Simulation summary

When Hf3SnO8 in Immm is calculated with r2SCAN+D3(BJ), the mean atomic volume is 12.4 Å3/atom.
We ran r2SCAN+rVV10 on HfPdSi in Pnma and found that its mean atomic volume is 15.9 Å3/atom. As measured, it has a volume of 16.05 Å³/atom (diffraction).